First-principles data

Na₂ZnO₂ (space group P2₁/c); PBEsol+D3; calculated largest Eg near the Fermi energy 1.582 eV; calculated HOMO-LUMO energy gap ΔEHL 1.582 eV
hexagonal delafossite YCuO₂, La substitutional on Y, 1 in 8; hybrid DFT (HSE06); calculated largest Eg near the Fermi energy 3.818 eV; calculated HOMO-LUMO energy gap ΔEHL 3.818 eV [experiment: undoped YCuO2 (phase not stated): optical gap 3.5 eV]
Ga4As3Sb (space group Pmm2), Sn substituting for As (site 1 of 2), 1 in 12; hybrid DFT (HSE06); calculated largest Eg near the Fermi energy 0.672 eV; calculated HOMO-LUMO energy gap ΔEHL 0.000 eV [experiment: GaAs0.75Sb0.25 (alloy, F-43m): band gap 1.08 eV (film, 300 K, photoemission)]
ordered Mg₀.₂₅Cd₀.₂₅Zn₀.₅O (space group I4̄2m), neutral antisite Zn on the Cd sublattice, 32-atom cell; M08-SO; calculated largest Eg near the Fermi energy 4.888 eV; calculated HOMO-LUMO energy gap ΔEHL 4.888 eV
Ge₂N₂O (space group Cmc2₁), Si substitutional on Ge, 1 in 16; DFT-PBEsol (remark: doubtful: the cell isn't fully relaxed); calculated largest Eg near the Fermi energy 2.870 eV; calculated HOMO-LUMO energy gap ΔEHL 2.870 eV
zinc-blende boron phosphide, Fe substitutional on B, 1 in 27; hybrid DFT (HSE06); calculated largest Eg near the Fermi energy 0.334 eV; calculated HOMO-LUMO energy gap ΔEHL 0.000 eV; total magnetic moment per cell 1 μB; largest single-site spin moment (m_max) 1.413 μB [experiment: undoped BP (zincblende, F-43m): band gap 2.1 eV (300 K)]
LiCa₂ReO₆ (space group C2/m); hybrid DFT (HSE06); calculated largest Eg near the Fermi energy 3.387 eV; calculated HOMO-LUMO energy gap ΔEHL 3.387 eV
AlVO₄ (aluminum vanadate) (space group C2/m), Ge substitutional on vanadium, 1 in 6; DFT-PBEsol; calculated largest Eg near the Fermi energy 1.830 eV; calculated HOMO-LUMO energy gap ΔEHL 0.167 eV
Zn3Al2Zr3N8 (space group Cm); GW (G0W0 from r2SCAN); calculated largest Eg near the Fermi energy 2.863 eV; calculated HOMO-LUMO energy gap ΔEHL 2.863 eV
KAgOsCl₆ (space group P312), I substitutional on Cl, 1 in 18; DFT (r2SCAN); calculated largest Eg near the Fermi energy 1.432 eV; calculated HOMO-LUMO energy gap ΔEHL 0.327 eV
Li₃PS₄ (lithium thiophosphate) (space group Pmn2₁), N substitutional on S (site 2 of 3), 1 in 16; GW (G0W0 from r2SCAN); calculated largest Eg near the Fermi energy 2.506 eV; calculated HOMO-LUMO energy gap ΔEHL 2.159 eV
Na2CS3 (space group C2/c), neutral C vacancy, 36-atom cell; DFT-PBEsol; calculated largest Eg near the Fermi energy 1.002 eV; calculated HOMO-LUMO energy gap ΔEHL 1.002 eV
YSc2Ga3N6 (space group C2/m); SCAN0; calculated largest Eg near the Fermi energy 3.645 eV; calculated HOMO-LUMO energy gap ΔEHL 3.645 eV
ScInN2 (space group R3m), O substituting for N (site 2 of 8), 1 in 24; hybrid DFT (HSE06) (remark: doubtful: the k-mesh, or the interpolation on it, may be too coarse); calculated largest Eg near the Fermi energy 1.695 eV
ZnS (zinc sulfide) (space group Cm); DFT-PBEsol; calculated largest Eg near the Fermi energy 2.142 eV; calculated HOMO-LUMO energy gap ΔEHL 2.142 eV [experiment: ZnS (phase not stated): band gap 3.67 eV (direct)]
ordered Cd₀.₇₅Zn₀.₂₅S₀.₅Se₀.₅ (space group Cmm2), neutral antisite Zn on the Cd sublattice (site 1 of 2), 32-atom cell; MN15-L; calculated largest Eg near the Fermi energy 1.533 eV; calculated HOMO-LUMO energy gap ΔEHL 1.533 eV
Cs4RbCuSb2 (space group R-3m), neutral Sb vacancy, 32-atom cell; r2SCAN+D3(BJ); calculated largest Eg near the Fermi energy 0.790 eV; calculated HOMO-LUMO energy gap ΔEHL 0.000 eV
InAl₅As₆ (space group C2), neutral antisite As on the In sublattice, 48-atom cell; GW (G0W0 from PBE) (remark: doubtful); calculated largest Eg near the Fermi energy 0.828 eV
BeH₂ (beryllium hydride) (space group I4̄2d), neutral vacant H site, 48-atom cell; r2SCAN+D4; calculated largest Eg near the Fermi energy 1.712 eV; calculated HOMO-LUMO energy gap ΔEHL 1.712 eV
anatase (titanium dioxide), Y substitutional on Ti, 1 in 18; DFT (LDA); calculated largest Eg near the Fermi energy 1.987 eV; calculated HOMO-LUMO energy gap ΔEHL 0.000 eV [experiment: undoped TiO2 (anatase, I41/amd): band gap 3.2 eV (bulk)]
ilmenite magnesium titanate; r2SCAN0; calculated largest Eg near the Fermi energy 6.494 eV; calculated HOMO-LUMO energy gap ΔEHL 6.494 eV [experiment: band gap 3.7 eV (geikielite)]
PtN2O2 (space group R-3m); DD-RSH-CAM; calculated largest Eg near the Fermi energy 4.669 eV; calculated HOMO-LUMO energy gap ΔEHL 4.669 eV
gamma-indium monoselenide (space group R3m), Ni substitutional on In (site 2 of 2), 1 in 14; DSH; calculated largest Eg near the Fermi energy 2.250 eV; largest single-site spin moment (m_max) 1.708 μB [experiment: undoped InSe (layered bulk crystal, polytype not specified, R3m): band gap 1.35 eV (optical transmission)]
Zr₂SnPtSe₈ (space group P3m1), S substitutional on Se (site 3 of 8), 1 in 32; HISS+SOC; calculated largest Eg near the Fermi energy 0.656 eV; calculated HOMO-LUMO energy gap ΔEHL 0.656 eV
ordered Mg₀.₄Cd₀.₂Zn₀.₄Te (space group I4̄m2); hybrid DFT (HSE06); calculated largest Eg near the Fermi energy 2.246 eV; calculated HOMO-LUMO energy gap ΔEHL 2.246 eV
Hg₃STe₂ (space group C2), Se substitutional on S, 11.1% Se; DD-RSH-CAM+SOC (remark: doubtful: the step to a band edge, which was taken from another method's bands, may not hold here); calculated largest Eg near the Fermi energy 1.513 eV; calculated HOMO-LUMO energy gap ΔEHL 1.513 eV
ordered In₀.₄Al₀.₆As (space group Cm), neutral antisite In on the Al sublattice (site 3 of 3), 30-atom cell; hybrid DFT (HSE06); calculated largest Eg near the Fermi energy 1.772 eV; calculated HOMO-LUMO energy gap ΔEHL 1.772 eV
BaNiO₂ (space group Cmcm); hybrid DFT (HSE06); calculated largest Eg near the Fermi energy 2.771 eV; calculated HOMO-LUMO energy gap ΔEHL 2.771 eV
rhombohedral Ba₂BiTaO₆; hybrid DFT (HSE06); calculated largest Eg near the Fermi energy 3.611 eV; calculated HOMO-LUMO energy gap ΔEHL 3.611 eV [experiment: Ba2BiTaO6 (R-3): band gap 3.2 eV (film, 40 nm, optical absorption)]
orthorhombic calcium fluoride, Ba substitutional on Ca, 6.25% Ba; HISS; calculated largest Eg near the Fermi energy 10.88 eV; calculated HOMO-LUMO energy gap ΔEHL 10.88 eV [experiment: undoped CaF2 (fluorite, Fm-3m): band gap 12.11 eV (298 K)]
α-AgGaO2 (space group R-3m), Fe substituting for Ga, 1 in 13; HISS; calculated largest Eg near the Fermi energy 2.948 eV; calculated HOMO-LUMO energy gap ΔEHL 2.948 eV; total magnetic moment per cell 5 μB; largest single-site spin moment (m_max) 4.241 μB [experiment: undoped AgGaO2 (α, delafossite, R-3m): band gap 2.38 eV]
ordered Cd₀.₅Zn₀.₅O (space group P2), Ga substitutional on Cd (site 2 of 2), 1 in 6; hybrid DFT (HSE06); calculated largest Eg near the Fermi energy 1.232 eV; calculated HOMO-LUMO energy gap ΔEHL 0.000 eV